Calculated properties

rev-vdW-DF2 predicts that a Mo5Si3(110) slab (I4/mcm, #140) (outer planes as cut: Mo2/Mo2Si2/Mo2/Si at depths of 0.0/1.4/2.7/3.6 Å, axes: 9.7 × 9.7 × 4.9 Å) (remark: not checked against measurements) has a vacuum work function of 4.07 eV.
r2SCAN+rVV10 predicts that bare cubic TaN(100), distorted (remark: the thin slab distorts; the surface is metastable, as it has a lower form) has a vacuum work function of 3.34 eV.
LDA on rescaled PBEsol geometries gives a Rh(775) slab (Fm-3m, #225) (vicinal to (111), no surface reconstruction) (remark: not checked against measurements) a vacuum work function of 5.36 eV. Experimentally, Rh (Fm-3m) has a work function of 5 eV.
r2SCAN+rVV10//rev-vdW-DF2 gives a RuSi(210) slab (Pm-3m, #221) (outer planes as cut: Si/Ru/Si/Ru at depths of 0.0/0.7/1.3/2.0 Å) (remark: not checked against measurements) a vacuum work function of 4.70 eV.
r2SCAN+rVV10//rev-vdW-DF2 gives an Al3V(213) slab (I4/mmm, #139) (outer planes as cut: Al/Al/V/Al at depths of 0.0/0.4/0.7/1.1 Å, axes: 3.8 × 3.8 × 8.3 Å) (remark: not checked against measurements) a vacuum work function of 4.18 eV.
r2SCAN+rVV10//rev-vdW-DF2 predicts that the (20-21) surface of Pd2Si (P-62m) (outer planes as cut: Pd/Pd/Si/Pd at depths of 0.0/0.6/0.7/1.0 Å) (remark: not checked against measurements) has a vacuum work function of 4.79 eV. In experiments on Pd2Si (P-62m), the work function is 5.1 eV (approximate mid-value of reported values).
GGA-PBEsol gives one layer of pseudomorphic Cu on Mo(110) (remark: the added element's arrangement is assumed) a vacuum work function of 4.45 eV.
RPBE on r2SCAN+rVV10 geometries gives TiN(111), with a full layer of O in the places of the next N (remark: an idealized termination) a vacuum work function of 5.39 eV.
r2SCAN+rVV10 predicts that Pt-doped Ir(111) with 0.25 ML Pt substituted in the surface layer (remark: the added element's arrangement is assumed) has a vacuum work function of 5.57 eV.
r2SCAN+rVV10//rev-vdW-DF2 predicts that the (001) surface of IrSi (Pnma) (outer planes as cut: Ir/Ir/Si/Si at depths of 0.0/0.6/1.4/2.3 Å, axes: 5.6 × 3.3 × 6.3 Å) (remark: not checked against measurements) has a vacuum work function of 4.87 eV. As measured, IrSi (Pnma) has a work function of 5.08 eV (photoemission in UHV).
RPBE predicts that an epitaxial two-monolayer Ni film constrained to the in-plane lattice of its Co(0001) substrate (remark: the added element's arrangement is assumed) has a vacuum work function of 4.87 eV.
rev-vdW-DF2 predicts that a ScAl3(100) slab (Pm-3m, #221) (outer planes as cut: Al2/AlSc/Al2/AlSc at depths of 0.0/2.0/4.1/6.1 Å) (remark: not checked against measurements) has a vacuum work function of 4.46 eV.
r2SCAN+rVV10 on rescaled PBEsol geometries predicts that a CoSi2(331) slab (fluorite-type, no reconstruction, stepped surface with (111) terraces ending in a full Si-Co-Si layer, edge termination ranked third in stability by PBEsol at the midpoint of the chemical potential range, minimum coordination number 4 (on Co), Si-deficient by 1 atom per period with respect to the crystal and its terraces) (remark: not checked against measurements; run without spin, though a magnetic state lies lower) has a vacuum work function of 4.68 eV.
GGA-PBEsol gives the (1 1 -1) face of MoSi2 (C11b structure, unreconstructed, vicinal to (110), lowest-energy edge termination in PBEsol at midway chemical potentials, whose least coordinated atom is Si with 5 neighbours, with 1 more Si atom per period than the crystal and its terraces would have) (remark: not checked against measurements) a vacuum work function of 4.39 eV.
optB88-vdW//rev-vdW-DF2 predicts that a CoSi(100) slab (P2_13, #198) (outer planes as cut: Co/Si/CoSi/Co at depths of 0.0/0.1/0.9/2.2 Å) (remark: not checked against measurements) has a vacuum work function of 4.79 eV. Measurements on CoSi (P213) find a work function of 4.87 eV (polycrystal).
GGA-PBEsol predicts that Cr-doped W(110) with 0.25 ML Cr substituted in the surface layer (remark: the added element's arrangement is assumed) has a vacuum work function of 4.81 eV.